Computed values

LDA run on Hf8Zr4Al3Ga [Fmm2] finished: E_form = -0.17 eV atom⁻¹
PBE run on CoNiSi2 [P21], neutral Ni-on-Co antisite, 32-atom cell, from the pure elements finished: formation energy = 0.37 eV
r2SCAN+D3(BJ) run on orthorhombic SnO [#31], free-standing 2D crystal, 2 layers finished: E_vac − E_VBM = 5.44 eV [experiment: SnO (P4/nmm): ionisation energy = 4.65 eV (film, p-type, measured in air, photoelectron spectroscopy in air)]
PET-OMat-S (machine-learned potential) run on tetragonal SrAg₂As₂(100) slab [#129], 4.4 Å film finished: E_surf = 0.54 J m-2
PBEsol run on rhombohedral ordered Mg₀.₇₅Zn₀.₂₅Te [#160] finished: unit-cell parameter a = 17.96 Å, cell length c = 11.00 Å
PBE run on monoclinic Co₂Cu(100) slab [#12], 9.0 Å film finished: E_vac − EF = 4.48 eV
r2SCAN run on monoclinic K₈Ag₂Au₂BiSb₃ [#8] (remark: doubtful: it includes the strain energy of another functional's geometry) finished: E_form = -0.54 eV atom⁻¹
LDA run on monoclinic Y₂ZrSiO₇ [#8] finished: unit-cell parameter a = 6.785 Å, unit-cell edge length b = 9.038 Å, cell length c = 5.145 Å, theoretical density = 4.381 g/cm^3, avg. NN distance rNN = 1.847 Å, mean separation ⟨d⟩ between zirconium and its 4 closest neighbors = 1.960 Å
SevenNet-l3i5 (machine-learned potential) run on rhombohedral TaNbMoCo₉ [#160] finished: isotropic shear modulus μ (Hill approximation) = 62.94 GPa, aggregate Young's modulus Y (VRH) = 173.0 GPa, elastic constant C11 = 323.2 GPa, elastic constant C12 = 204.2 GPa, elastic constant C13 = 164.5 GPa, elastic constant C33 = 350.4 GPa
PBEsol run on L10 CoPt [#123] finished: atomic volume = 13.0 Å³ per atom [experiment: volume = 13.34 Å³/atom (diffraction)]
MACE-MPA-0 (machine-learned potential) run on orthorhombic TaIrSi₂(100) slab [#31], 4.1 Å film finished: E_surf = 1.23 J m-2
PBE run on thortveitite-type In₂Ge₂O₇(110) slab [#12], 15.9 Å film finished: E_surf = 0.77 J m-2